Relaxed structures from a DFT study of B on O's site in ZrSiO4 (I41/amd)

They can include metastable forms and reference structures, such as a clean host or a free molecule. Learned potentials proposed many of the starting structures, and made any amorphous part.

A periodic cell (BO63Si16Zr16, net moment 1 μB), relaxed in DD-RSH-CAM with forces of up to 0.24 eV/Å left:
96
Lattice="6.6226 -6.6226 5.988 6.6226 6.6226 5.988 -6.6226 -6.6226 5.988" pbc="T T T"
B 0.441 -0.006 1.674
O 1.022 -1.199 2.528
O -1.325 -1.79 2.698
Si -0.123 -1.558 3.719
Zr 3.308 1.662 3.78
O 3.228 -2.854 4.128
O 3.283 -0.452 4.153
O 0.086 -2.806 4.732
O -0.1 -0.39 4.824
Zr 0.014 -4.956 5.22
Si 3.28 -1.662 5.228
O -4.497 -4.984 5.645
O -2.091 -4.966 5.667
O 2.124 -4.981 5.664
O 4.545 -5.025 5.674
O 2.114 1.613 5.724
O 4.533 1.638 5.67
O 4.501 -1.704 6.292
O 2.086 -1.637 6.312
Zr 6.53 4.774 6.57
Si -3.307 -4.978 6.741
Si 3.333 -4.994 6.746
Zr 6.598 -1.735 6.742
Zr -0.015 -1.641 6.703
Si 3.333 1.622 6.765
O 0 -6.174 7.141
O 0.004 -3.758 7.132
O 6.669 2.758 7.15
O 6.603 -3.867 7.158
O 6.607 0.357 7.171
O -3.311 -6.187 7.818
O 3.333 -6.195 7.83
O -3.319 -3.773 7.817
O 3.313 -3.777 7.809
O 3.356 0.414 7.837
O 3.308 2.833 7.832
Zr -3.287 -8.279 8.207
Zr 3.277 -8.306 8.242
Si 0.002 -4.968 8.22
Zr 3.299 -1.683 8.232
Si 6.629 1.571 8.237
Si 6.691 -4.926 8.399
O -1.233 -1.676 8.597
O 1.196 -1.673 8.618
O -1.236 -8.303 8.666
O 1.178 -8.298 8.659
O 5.399 -1.696 8.658
O 7.807 -1.709 8.673
O -1.209 -5 9.294
O 1.21 -5 9.295
O 5.423 1.635 9.316
O 7.835 1.602 9.315
O 5.417 -4.829 9.419
O 7.856 -4.689 9.513
Si -0.02 -8.335 9.741
Zr 3.333 -4.983 9.747
Si -0.027 -1.697 9.662
Si 6.597 -1.653 9.747
Zr 3.32 1.635 9.742
Zr 9.936 1.631 9.736
O 3.304 -2.886 10.141
O 9.939 -2.871 10.149
O 9.899 -0.463 10.142
O 3.242 -9.516 10.161
O 3.289 -7.09 10.161
O 3.293 -0.475 10.168
O -0.033 -2.945 10.691
O -0.008 -9.546 10.812
O -0.02 -7.126 10.813
O -0.052 -0.504 10.751
O 6.608 -0.418 10.791
O 6.569 -2.805 10.886
Zr 0.037 -11.691 11.24
Si 3.277 -8.305 11.227
Zr 0.009 -5.054 11.204
Si 3.3 -1.694 11.231
Si 9.885 -1.667 11.218
Zr 6.614 -4.906 11.305
O 2.088 -5.005 11.646
O 4.501 -4.959 11.689
O 2.079 -8.305 12.318
O 4.504 -8.319 12.277
O 2.114 -1.782 12.312
O 8.684 -1.661 12.298
O 11.082 -1.695 12.29
O 4.509 -1.648 12.318
Si 3.283 -4.983 12.74
Zr 6.608 -1.638 12.735
O 6.613 -6.185 13.165
O 6.62 -3.76 13.189
O 3.291 -6.197 13.806
O 3.278 -3.775 13.82
Zr 3.286 -8.301 14.21
Si 6.616 -4.987 14.246
O 5.402 -4.992 15.308
O 7.827 -5.017 15.316

A periodic cell (BO63Si16Zr16, charge -1, net moment 2 μB), relaxed in DD-RSH-CAM with forces of up to 0.18 eV/Å left:
96
Lattice="6.6226 -6.6226 5.988 6.6226 6.6226 5.988 -6.6226 -6.6226 5.988" pbc="T T T"
O -1.238 -1.737 2.686
O 1.238 -1.736 2.686
Si 0 -1.655 3.711
Zr 3.299 1.666 3.758
O 3.327 -2.864 4.164
O 3.303 -0.44 4.158
O 0 -2.847 4.827
O 0 -0.425 4.774
Zr 0 -4.953 5.248
Si 3.315 -1.65 5.229
O -4.504 -4.943 5.636
O 4.504 -4.942 5.636
O -2.101 -4.971 5.674
O 2.101 -4.971 5.674
O 2.114 1.646 5.697
O 4.525 1.647 5.66
O 2.105 -1.651 6.295
O 4.517 -1.642 6.313
Zr 6.623 4.846 6.604
Si -3.323 -4.965 6.737
Si 3.323 -4.965 6.737
Zr 0.001 -1.654 6.697
Zr 6.623 -1.65 6.72
Si 3.329 1.647 6.75
O 6.623 2.781 7.14
O 0 -6.172 7.158
O 0 -3.76 7.154
O 6.624 -3.634 7.208
O 6.623 0.405 7.175
B 6.621 -6.293 7.257
O -3.347 -6.168 7.819
O 3.347 -6.168 7.819
O -3.32 -3.754 7.807
O 3.32 -3.753 7.807
O 3.338 0.437 7.819
O 3.32 2.854 7.823
Zr -3.338 -8.283 8.226
Zr 3.339 -8.283 8.224
Si 0 -4.967 8.232
Zr 3.32 -1.656 8.225
Si 6.623 1.615 8.245
Si 6.622 -4.79 8.347
O -1.216 -1.683 8.598
O 1.216 -1.683 8.598
O -1.212 -8.281 8.653
O 1.212 -8.281 8.653
O 5.408 -1.635 8.683
O 7.838 -1.635 8.683
O -1.215 -4.982 9.297
O 1.215 -4.982 9.297
O 5.415 1.646 9.321
O 7.831 1.645 9.32
O 5.406 -4.747 9.44
O 7.839 -4.749 9.44
Si 0 -8.295 9.726
Zr 3.324 -4.957 9.745
Si 0 -1.697 9.657
Si 6.623 -1.623 9.748
Zr 3.307 1.657 9.736
Zr 9.938 1.657 9.737
O 3.32 -7.063 10.146
O 3.311 -2.862 10.14
O 9.934 -2.862 10.14
O 3.295 -9.486 10.152
O 3.306 -0.448 10.152
O 9.941 -0.448 10.153
O 0 -2.931 10.702
O 0 -0.49 10.704
O 0 -9.49 10.805
O 0 -7.071 10.789
O 6.622 -0.408 10.813
O 6.623 -2.8 10.865
Zr 0 -11.648 11.223
Si 3.308 -8.273 11.218
Zr 0 -5.004 11.214
Si 3.326 -1.661 11.221
Si 9.92 -1.661 11.22
Zr 6.623 -4.925 11.269
O 2.098 -4.976 11.648
O 4.509 -4.976 11.685
O 2.106 -8.264 12.301
O 4.518 -8.274 12.283
O 2.127 -1.719 12.286
O 11.119 -1.72 12.286
O 4.529 -1.64 12.3
O 8.717 -1.64 12.3
Si 3.294 -4.975 12.738
Zr 6.623 -1.638 12.74
O 6.623 -6.185 13.135
O 6.623 -3.762 13.159
O 3.285 -6.185 13.807
O 3.302 -3.768 13.811
Zr 3.303 -8.279 14.215
Si 6.623 -4.985 14.222
O 5.399 -4.995 15.271
O 7.846 -4.996 15.271

A periodic cell (BO63Si16Zr16, charge -2, net moment 1 μB), relaxed in DD-RSH-CAM with forces of up to 0.24 eV/Å left:
96
Lattice="6.6226 -6.6226 5.988 6.6226 6.6226 5.988 -6.6226 -6.6226 5.988" pbc="T T T"
O -1.263 -1.805 2.718
O 1.264 -1.804 2.718
Si 0 -1.648 3.699
Zr 3.287 1.666 3.755
O 3.346 -2.865 4.168
O 3.302 -0.441 4.159
O 0.001 -2.839 4.838
O 0 -0.424 4.77
Zr 0 -4.948 5.244
Si 3.319 -1.651 5.229
O -4.481 -4.93 5.627
O 4.481 -4.929 5.626
O -2.088 -4.972 5.683
O 2.089 -4.972 5.683
O 2.112 1.644 5.697
O 4.52 1.648 5.656
O 2.106 -1.653 6.291
O 4.513 -1.633 6.318
Zr 6.623 4.906 6.641
Si -3.318 -4.965 6.738
Si 3.318 -4.965 6.737
Zr 0 -1.655 6.686
Zr 6.623 -1.655 6.728
Si 3.328 1.647 6.749
O 6.623 2.78 7.137
B 6.622 -6.276 7.197
O 0 -6.176 7.163
O 0 -3.764 7.155
O 6.623 0.404 7.182
O 6.623 -3.579 7.277
O -3.342 -6.168 7.82
O 3.342 -6.168 7.82
O -3.317 -3.752 7.808
O 3.317 -3.752 7.808
O 3.343 0.434 7.813
O 3.317 2.854 7.819
Zr -3.349 -8.287 8.225
Zr 3.349 -8.287 8.226
Si 0 -4.97 8.236
Zr 3.322 -1.654 8.228
Si 6.623 1.622 8.244
Si 6.623 -4.837 8.324
O -1.218 -1.696 8.582
O 1.218 -1.696 8.582
O -1.211 -8.279 8.654
O 1.211 -8.279 8.654
O 5.398 -1.612 8.699
O 7.847 -1.612 8.7
O -1.221 -4.986 9.291
O 1.222 -4.986 9.291
O 5.414 1.649 9.322
O 7.832 1.649 9.322
O 5.404 -4.755 9.44
O 7.841 -4.755 9.44
Si 0 -1.714 9.646
Si 0 -8.284 9.733
Zr 3.336 -4.957 9.744
Zr 3.294 1.659 9.736
Zr 9.952 1.659 9.735
Si 6.623 -1.617 9.751
O 3.321 -7.063 10.146
O 3.309 -2.86 10.143
O 9.936 -2.86 10.143
O 3.277 -9.488 10.156
O 3.3 -0.447 10.154
O 9.946 -0.447 10.154
O 0 -2.956 10.67
O 0 -0.504 10.67
O 0 -9.458 10.827
O 0 -7.046 10.78
O 6.623 -0.405 10.82
O 6.623 -2.799 10.862
Si 3.304 -8.273 11.217
Zr 0.001 -4.983 11.222
Si 3.327 -1.659 11.223
Si 9.919 -1.659 11.223
Zr 0 -11.672 11.281
Zr 6.622 -4.926 11.254
O 2.103 -4.975 11.645
O 4.51 -4.978 11.686
O 2.11 -8.256 12.306
O 4.517 -8.276 12.278
O 2.136 -1.716 12.293
O 11.11 -1.716 12.294
O 4.535 -1.64 12.297
O 8.711 -1.639 12.297
Si 3.295 -4.976 12.738
Zr 6.623 -1.642 12.739
O 6.623 -6.19 13.123
O 6.623 -3.764 13.154
O 3.279 -6.189 13.801
O 3.305 -3.768 13.807
Zr 3.301 -8.277 14.215
Si 6.623 -4.992 14.219
O 5.378 -5.005 15.235
O 7.868 -5.005 15.235

A periodic cell (BO63Si16Zr16, charge -3), relaxed in DD-RSH-CAM with forces of up to 0.32 eV/Å left:
96
Lattice="6.6226 -6.6226 5.988 6.6226 6.6226 5.988 -6.6226 -6.6226 5.988" pbc="T T T"
O -1.276 -1.831 2.736
O 1.275 -1.828 2.735
Si 0 -1.639 3.692
Zr 3.281 1.663 3.749
O 3.343 -2.856 4.16
O 3.299 -0.435 4.162
O 0.001 -2.833 4.84
O 0 -0.422 4.772
Zr 0 -4.94 5.237
Si 3.317 -1.65 5.226
O -4.446 -4.906 5.598
O 4.446 -4.903 5.597
O 4.518 1.649 5.649
O -2.069 -4.972 5.693
O 2.068 -4.973 5.692
O 2.114 1.645 5.701
O 2.106 -1.653 6.288
O 4.51 -1.633 6.316
Si -3.312 -4.966 6.732
Si 3.312 -4.966 6.732
Zr 0 -1.65 6.677
Zr 6.623 -1.664 6.713
Si 3.331 1.645 6.747
Zr 6.624 4.98 6.657
O 6.623 2.781 7.123
O 0 -6.177 7.167
O 0 -3.759 7.159
O 6.622 0.403 7.18
B 6.617 -6.296 7.256
O 6.625 -3.558 7.316
O -3.32 -6.169 7.817
O 3.32 -6.169 7.816
O -3.321 -3.753 7.806
O 3.321 -3.753 7.806
O 3.356 0.427 7.802
O 3.321 2.855 7.812
Zr -3.355 -8.286 8.221
Zr 3.356 -8.286 8.221
Si 0 -4.969 8.236
Zr 3.326 -1.653 8.224
Si 6.623 1.63 8.235
Si 6.622 -4.857 8.323
O -1.218 -1.69 8.581
O 1.219 -1.69 8.581
O -1.211 -8.284 8.657
O 1.211 -8.283 8.656
O 5.396 -1.602 8.703
O 7.851 -1.601 8.704
O -1.225 -4.983 9.285
O 1.225 -4.983 9.285
O 5.415 1.653 9.316
O 7.831 1.652 9.316
O 7.84 -4.752 9.458
O 5.406 -4.749 9.458
Si 0 -1.724 9.645
Si 0 -8.289 9.741
Zr 3.342 -4.959 9.738
Si 6.623 -1.611 9.75
Zr 3.277 1.669 9.732
Zr 9.968 1.669 9.731
O 3.279 -9.479 10.149
O 3.325 -7.057 10.15
O 3.317 -2.86 10.137
O 9.928 -2.859 10.136
O 3.3 -0.45 10.152
O 9.947 -0.45 10.153
O 0 -2.974 10.647
O 0.001 -0.519 10.677
O 0 -9.447 10.844
O 0 -7.034 10.77
O 6.622 -0.4 10.818
O 6.624 -2.791 10.862
Si 3.306 -8.272 11.214
Zr 0 -4.973 11.223
Si 3.334 -1.661 11.221
Si 9.912 -1.662 11.221
Zr 6.622 -4.921 11.253
Zr 0 -11.781 11.46
O 2.105 -4.974 11.637
O 4.509 -4.977 11.689
O 2.113 -8.255 12.304
O 4.518 -8.277 12.276
O 2.156 -1.735 12.296
O 11.09 -1.737 12.296
O 4.546 -1.639 12.29
O 8.7 -1.638 12.29
Si 3.292 -4.977 12.736
Zr 6.623 -1.641 12.747
O 6.623 -6.189 13.115
O 6.623 -3.764 13.148
O 3.267 -6.196 13.79
O 3.302 -3.767 13.8
Zr 3.297 -8.275 14.211
Si 6.623 -4.993 14.224
O 5.35 -5.013 15.191
O 7.896 -5.013 15.19

A periodic cell (BO63Si16Zr16, charge +4, atomic moments summing to 0.5 μB), relaxed in r2SCAN with forces of up to 0.17 eV/Å left:
96
Lattice="6.6226 -6.6226 5.988 6.6226 6.6226 5.988 -6.6226 -6.6226 5.988" pbc="T T T"
O -1.226 -1.724 2.67
O 1.221 -1.71 2.733
Si -0.034 -1.68 3.793
Zr 3.276 1.651 3.752
O 3.364 -2.912 4.239
O 3.284 -0.455 4.197
O -0.04 -0.444 4.835
O -0.029 -2.891 4.859
Zr -0.026 -4.961 5.28
Si 3.285 -1.668 5.287
O 2.124 -4.941 5.638
O -4.533 -4.999 5.687
O -2.103 -4.937 5.687
O 4.508 1.642 5.667
O 2.061 1.656 5.656
O 4.576 -5.383 5.806
B 5.314 -6.617 6.012
O 2.067 -1.673 6.375
O 4.503 -1.667 6.363
Si 3.284 1.641 6.726
Si -3.304 -4.953 6.772
Si 3.215 -5.029 6.793
Zr -0.04 -1.633 6.769
Zr 6.586 -1.632 6.778
Zr 6.793 4.728 6.89
O 6.316 -6.312 7.117
O 6.577 -3.822 7.108
O 0.014 -6.16 7.168
O 0.01 -3.715 7.198
O 6.593 0.396 7.18
O 6.57 2.787 7.201
O -3.306 -6.179 7.835
O -3.356 -3.733 7.836
O 3.283 0.453 7.833
O 3.36 2.892 7.783
O 3.328 -3.841 7.851
Si 6.515 -5.006 8.218
Zr 3.267 -8.385 8.309
Zr -3.266 -8.246 8.293
Si -0.012 -4.943 8.251
Zr 3.272 -1.616 8.261
Si 6.594 1.567 8.28
O 7.809 -1.688 8.648
O -1.215 -8.226 8.653
O 1.224 -8.217 8.671
O 5.367 -1.672 8.684
O -1.287 -1.644 8.683
O 1.163 -1.512 8.786
O 7.771 -5.077 9.231
O 1.224 -4.975 9.315
O 5.304 -5.019 9.283
O -1.232 -4.934 9.327
O 5.387 1.618 9.346
O 7.822 1.646 9.322
Si -0.009 -8.167 9.717
Si 6.602 -1.671 9.741
Zr 3.349 1.646 9.743
Zr 9.878 1.678 9.658
Si -0.108 -1.606 9.779
Zr 3.269 -4.871 9.859
O 3.301 -7.033 10.066
O 9.847 -0.405 10.114
O 3.257 -9.484 10.168
O 9.959 -2.867 10.227
O 3.266 -2.824 10.179
O 3.319 -0.398 10.181
O -0.015 -9.391 10.793
O -0.031 -7 10.82
O 6.63 -2.895 10.803
O 6.641 -0.45 10.82
O -0.037 -2.79 10.89
Zr 0.161 -11.334 11.112
Si 3.281 -8.222 11.214
Zr -0.05 -4.979 11.222
Zr 6.6 -4.979 11.234
Si 9.862 -1.595 11.192
Si 3.324 -1.607 11.252
O 2.049 -4.916 11.686
O 4.497 -4.912 11.669
O 2.053 -8.227 12.276
O 4.494 -8.234 12.291
O 2.092 -1.582 12.325
O 4.529 -1.645 12.324
O 11.189 -1.223 12.258
O 8.783 -1.619 12.383
Si 3.282 -4.925 12.744
Zr 6.605 -1.643 12.711
O 6.62 -3.71 13.148
O 6.571 -6.157 13.164
O 3.296 -6.151 13.798
O 3.262 -3.706 13.817
Zr 3.265 -8.266 14.19
Si 6.592 -4.924 14.212
O 5.405 -4.875 15.337
O 7.852 -4.904 15.271
O 6.285 -6.929 16.874

A periodic cell (BO63Si16Zr16, charge +2, atomic moments summing to 0.6 μB), relaxed in r2SCAN with forces of up to 0.27 eV/Å left:
96
Lattice="6.6226 -6.6226 5.988 6.6226 6.6226 5.988 -6.6226 -6.6226 5.988" pbc="T T T"
B 1.221 0.001 1.852
O -1.204 -1.637 2.594
O 1.194 -1.283 2.61
Si -0.07 -1.583 3.734
Zr 3.309 1.69 3.846
O 3.269 -2.89 4.124
O 3.314 -0.451 4.097
O 0.06 -2.858 4.708
O -0.036 -0.4 4.816
Zr -0.019 -4.973 5.23
Si 3.298 -1.656 5.203
O 2.084 -4.979 5.637
O -4.605 -4.903 5.574
O -2.157 -5.108 5.721
O 4.535 -5.063 5.655
O 2.097 1.62 5.717
O 4.538 1.641 5.673
O 4.524 -1.691 6.27
O 2.081 -1.644 6.28
Zr 6.559 4.797 6.622
Si -3.444 -4.975 6.686
Si 3.301 -5.002 6.718
Zr -0.006 -1.651 6.722
Zr 6.602 -1.717 6.732
Si 3.327 1.623 6.765
O 0.009 -6.19 7.127
O 6.609 -3.942 7.093
O -0.036 -3.75 7.124
O 6.603 0.371 7.153
O 6.641 2.806 7.164
O -3.954 -6.29 7.662
O 3.283 -6.219 7.794
O -3.322 -3.861 7.838
O 3.31 -3.777 7.78
O 3.342 0.402 7.827
O 3.338 2.854 7.813
Zr -3.225 -8.429 8.205
Zr 3.286 -8.306 8.233
Si -0.026 -4.973 8.204
Zr 3.292 -1.696 8.213
Si 6.604 1.579 8.235
Si 6.747 -4.994 8.322
O -1.225 -8.258 8.636
O 1.212 -8.3 8.639
O 1.199 -1.663 8.642
O 5.391 -1.694 8.621
O 7.822 -1.739 8.645
O -1.24 -1.633 8.641
O -1.273 -5.057 9.248
O 5.432 -5.052 9.274
O 1.191 -4.971 9.284
O 5.393 1.623 9.322
O 7.831 1.61 9.292
O 7.858 -4.649 9.478
Si 0.003 -8.28 9.708
Zr 3.313 -5.004 9.693
Si -0.023 -1.653 9.709
Si 6.596 -1.668 9.713
Zr 3.295 1.611 9.713
Zr 9.899 1.593 9.72
O 3.337 -9.539 10.136
O 3.3 -7.098 10.146
O 3.344 -2.919 10.122
O 9.884 -0.463 10.122
O 9.978 -2.879 10.156
O 3.241 -0.482 10.166
O -0.066 -2.918 10.741
O -0.044 -9.512 10.763
O 0.006 -7.09 10.8
O 6.517 -2.84 10.834
O -0.012 -0.456 10.837
O 6.623 -0.432 10.769
Zr -0.04 -11.563 11.099
Si 3.302 -8.325 11.213
Zr 0.007 -5.033 11.189
Si 3.281 -1.721 11.212
Si 9.908 -1.656 11.214
Zr 6.597 -4.927 11.264
O 2.069 -5.011 11.625
O 4.506 -4.988 11.629
O 2.076 -8.363 12.285
O 4.524 -8.335 12.283
O 2.07 -1.875 12.288
O 8.694 -1.694 12.281
O 4.488 -1.626 12.316
O 11.126 -1.635 12.281
Si 3.287 -5.034 12.693
Zr 6.621 -1.64 12.695
O 6.592 -6.193 13.13
O 6.579 -3.735 13.139
O 3.281 -6.245 13.77
O 3.289 -3.818 13.79
Zr 3.301 -8.324 14.19
Si 6.594 -4.971 14.183
O 7.819 -4.976 15.24
O 5.372 -4.97 15.257
